DFT results

trigonal TiReS4 (P-3m1, No. 164) | GGA-PBEsol | density of states within about 0.4 eV of the Fermi level 0.623 states/eV per atom | largest spin moment on one atom 0.000 μB
trigonal CdZnS2 (P3m1, No. 156) | optB88-vdW | computed smallest direct gap 1.318 eV
rhombohedral Ta3W5 (R32, No. 155) | GGA-PBEsol (remark: doubtful: two programs disagree under PBEsol) | refractive index at 589 nm 3.717 | extinction coefficient at 589 nm 4.294
Co2NiPtAl4 (Pmm2) | GGA-PBEsol | density of states within about 0.2 eV of the Fermi level 0.525 states/eV per atom | spin polarisation near the Fermi level 3.21 % | shear modulus (Hill average) 60.84 GPa | Young's modulus (Hill average) 164.5 GPa | largest spin moment on one atom 0.520 μB | Poisson's ratio (Hill average) 0.352
orthorhombic PbZn3SSe3 (Pmm2, No. 25), +1.5% uniaxial strain along [010], other dimensions held | r²SCAN | energy relative to the unstrained cell 1.131 meV/atom | uniaxial stress, positive in tension 1.009 GPa
ZrGa2-type TiAl2, +0.75% biaxial strain in the (100) plane | EAM (force field) | volume 17 Å³/atom; vs experimental value: unstrained TiAl2 (Cmmm): volume 16.09 Å³/atom (diffraction)
rhombohedral COTe (R3m, No. 160) | HSE06+D3(BJ) | bulk modulus 7 GPa
tetragonal CrPt2Cd (P4/mmm, No. 123) | HISS | volume 16 Å³/atom